DFT results

According to r2SCAN, RaSiO3 in Pnma has an electronic contribution to the dielectric constant from r2SCAN of 2.88.
According to r2SCAN, MoWTiO8 in P2_1 has an electronic contribution to the dielectric constant from r2SCAN of 5.99.
According to r2SCAN, GeSiN2 in Pna21 has an electronic contribution to the dielectric constant from r2SCAN of 5.10.
According to r2SCAN, AgTlI2 in I4/mcm has an electronic contribution to the dielectric constant from r2SCAN of 6.10.
According to r2SCAN, GaSiAsSe in P-3m1 has an electronic contribution to the dielectric constant from r2SCAN of 8.74.
According to r2SCAN, Be2B2O5 in Cm has an electronic contribution to the dielectric constant from r2SCAN of 2.88.
According to r2SCAN, Li2O in P4_2/mnm has an electronic contribution to the dielectric constant from r2SCAN of 2.81. As measured, Li2O (Fm-3m) has an electronic permittivity of 2.68 (infrared reflectivity).
According to r2SCAN, V2PbBaO7 in P2_1/c has an electronic contribution to the dielectric constant from r2SCAN of 4.18.
According to r2SCAN, TiSn2GeO6 in R3m has an electronic contribution to the dielectric constant from r2SCAN of 6.54.
At the r2SCAN level, Al2O3 in Cmc2_1 shows an electronic contribution to the dielectric constant from r2SCAN of 2.44. Experiment gives Al2O3 (phase not stated) an electronic permittivity of 3.05.
At the r2SCAN level, Cu3NaS2 in R-3m shows an electronic contribution to the dielectric constant from r2SCAN of 6.74.
At the r2SCAN level, PbAl2O4 in Ama2 shows an electronic contribution to the dielectric constant from r2SCAN of 3.54.
According to r2SCAN, CdAs2 in I4122 has an electronic contribution to the dielectric constant from r2SCAN of 12.44. Experimentally, it has an electronic permittivity of 10 (high-frequency reflectivity).
According to r2SCAN, Al2BeSe4 in P-42m has an electronic contribution to the dielectric constant from r2SCAN of 5.62.
At the r2SCAN level, Ir2CdSe4 in C2/m shows an electronic contribution to the dielectric constant from r2SCAN of 17.74.
At the r2SCAN level, perovskite HfLaO2N shows an electronic contribution to the dielectric constant from r2SCAN of 6.02.
At the r2SCAN level, Ta3Ti3SrBa2Na3O18 in P3m1 shows an electronic contribution to the dielectric constant from r2SCAN of 5.18.
According to r2SCAN, TiSi39C40 in Pm has an electronic contribution to the dielectric constant from r2SCAN of 6.86.
At the r2SCAN level, Sr2Nb2O7 in Ima2 shows an electronic contribution to the dielectric constant from r2SCAN of 4.59.
According to r2SCAN, SnHfO4 in Cmmm has an electronic contribution to the dielectric constant from r2SCAN of 4.18.
According to r2SCAN, VSbO4 in I41/a has an electronic contribution to the dielectric constant from r2SCAN of 8.80.
According to r2SCAN, SnAl2ZnN4 in I-4 has an electronic contribution to the dielectric constant from r2SCAN of 5.29.
According to r2SCAN, NaBaTiNbO6 in R3m has an electronic contribution to the dielectric constant from r2SCAN of 5.22.
At the r2SCAN level, HgVO3 in P-1 shows an electronic contribution to the dielectric constant from r2SCAN of 5.42.